Computed values

crystal, space group, system, functional, remark, result, lab value
RhCa3Sr, Pm-3m, -, LDA+SOC, -, electronic density of states near the Fermi level (within about 0.2 eV) 0.863 states/eV per atom, -
Al2Mo3Ti2Ta, C2, -, PBEsol, without LO-TO splitting, ω_max(Γ) 337 cm^-1, -
SnHgAu2SSe3, Cm, -, PBEsol, -, minimum optical phonon frequency ω_min at the Γ point (imaginary modes negative) -33.72 cm^-1, -
Zn5MgO6, P-3m1, +1% uniaxial deformation along [0001], r²SCAN+D4, -, atomic volume 9.6 Å^3/atom, -
Ta7W, Cmmm, -, SevenNet-l3i5 (machine-learned potential), -, E_f -0.02 eV per atom, -
Al3Ga2InN6, P3m1, -, GAM, -, mean electronic dielectric constant ε∞ 5.179; mean long-wavelength refractive index 2.276, -
BaRhO6I, P312, +6.75% shear strain between [11-20] and [0001], LDA, -, computed energy gap 1.48 eV, -
Hf2CN4, P-3m1, -, PET-OMAD-S (machine-learned potential), -, minimum optical phonon frequency ω_min at the Γ point (imaginary modes negative) 116.7 cm^-1, -
WHfVC3, P-3m1, -, PET-OMAD-S (machine-learned potential), -, K0 291 GPa, -
Pt3NiSi8, Pm-3m, -, MACE-MPA-0 (machine-learned potential), -, atomic volume 15.7 Å^3/atom, -
Mo2VHf2, R-3m, -, HSE06, -, c33 258.4 GPa; c44 47.87 GPa; Poisson's ratio (Hill) 0.373; longitudinal acoustic velocity (polycrystalline average) 4.380 km/s; polycrystalline transverse sound velocity 1.969 km/s; θD from the mean sound velocity 255.3 K, -
Hf3Si2, P4/mbm, -3% biaxial strain in the (110) plane, MACE-MPA-0 (machine-learned potential), -, atomic volume 17.2 Å^3/atom, -
Zn4MgTe5, I-4, -, r²SCAN, without LO-TO splitting, ω_max(Γ) 254 cm^-1, -
dirubidium telluride, P4/nmm, -, PBEsol, without LO-TO splitting, ω_max(Γ) 104 cm^-1, -
FeRuB2, Imm2, -, PBEsol, -, minimum optical phonon frequency ω_min at the Γ point (imaginary modes negative) 227.1 cm^-1, -
TiSc2N, Immm, using the Sc2ZrN cell parameters, HSE06, -, electronic density of states near the Fermi level (within about 0.2 eV) 0.500 states/eV per atom; Fermi velocity averaged over the Fermi surface 3.571 10⁵ m/s, -
rock salt magnesium selenide, -, -2% uniaxial deformation along [111], LDA, -, minimum optical phonon frequency ω_min at the Γ point (imaginary modes negative) 206.9 cm^-1, -
SrAuIn2Ge, I4mm, +0.5% uniaxial strain along [110], PET-OMat-S (machine-learned potential), -, minimum optical phonon frequency ω_min at the Γ point (imaginary modes negative) 49.08 cm^-1, -
Zr2HfN, C2, -, PBEsol, -, electronic density of states near the Fermi level (within about 0.4 eV) 0.685 states/eV per atom; VRH shear modulus G 69.90 GPa; Young's modulus (Voigt–Reuss–Hill average) 181.4 GPa; Γ-point frequency of the computational cell's topmost phonon branch 520.9 cm^-1; excess enthalpy over a mechanical mixture of P6322 Hf3N and P6322 Zr3N 0.7 meV/atom; Poisson's ratio (Hill) 0.297, -
ZrV2N3, P4/nmm, on the lattice of ZrTi2N3, r²SCAN, -, electronic density of states near the Fermi level (within about 0.4 eV) 0.737 states/eV per atom, -
L12 Ni3Mn, -, (001)-plane biaxial strain: -0.8%, MEAM (force field), -, E_strain 0.970 meV/atom; average in-plane stress (σxx + σyy)/2 (tensile > 0) -1.744 GPa, -
ZrCaN2, R-3m, -, SOGGA, -, atomic volume 12.9 Å^3/atom, -
CuV3N, Pm-3m, -, HSE06, -, Poisson's ratio (Hill) 0.403; longitudinal acoustic velocity (polycrystalline average) 6.810 km/s; polycrystalline transverse sound velocity 2.742 km/s; θD from the mean sound velocity 410.2 K, -
anatase hafnium dioxide, -, -, r²SCAN, -, "minimum optical phonon frequency ω_min at the Γ point (imaginary modes negative) 120.2 cm^-1; orientation-averaged phonon thermal conductivity at 300 K 19.09 W m⁻¹ K⁻¹; κph(300 K) perpendicular to the c axis 23.26 W m⁻¹ K⁻¹; lattice thermal conductivity in the c direction at 300 K 10.75 W m⁻¹ K⁻¹; κl,avg (300 K, no isotope scattering) 19.17 W m⁻¹ K⁻¹", "HfO2 (monoclinic, P21/c): thermal conductivity 1.14 W/(m K); HfO2 (phase not stated): thermal conductivity 1.14 W/(m K) (298 to 698 K), thermal conductivity 1.67 W/(m K) (311 K)"
WNbTa4, C2/m, -, PET-MAD-S 1.6 (machine-learned potential), -, polycrystalline transverse sound velocity 1.581 km/s; θD from the mean sound velocity 203.6 K, -
AgScSrS3, Cmcm, -, BLYP, -, atomic volume 23.0 Å^3/atom, -
MgCuAg2, Pmm2, -, PBEsol, -, mass density 7.991 g/cm^3; mean distance to the closest neighbouring atom 2.730 Å; unit-cell edge length a 2.969 Å; b lattice parameter 3.664 Å; unit-cell parameter c 5.800 Å; avg. NN distance at the Mg site (14 neighbors) 2.948 Å, -
CsBrF2, P63/mmc, -, r²SCAN+D3(BJ), -, average electron effective mass 1.27 m₀, -
Pd2MnO6, P-31m, -, MGGAC, -, total magnetic moment per atom 0.33 μB per atom, -
Zn3HgS2Se2, Pm, +2% uniaxial deformation along [100], DD-PBE0+SOC, -, computed lowest direct bandgap 1.652 eV, -
rhombohedral beta-CuCNS, -, +2% uniaxial deformation along [11-20], r²SCAN, without LO-TO splitting, ω_max(Γ) 2200 cm^-1, "unstrained CuCNS (3-layer polytype, R3m): highest zone-centre phonon 2173 cm⁻¹ (powder, Raman)"
Sc2Ca3O7, I4/mmm, -, optPBE-vdW, -, electronic density of states near the Fermi level (within about 0.4 eV) 0.876 states/eV per atom, -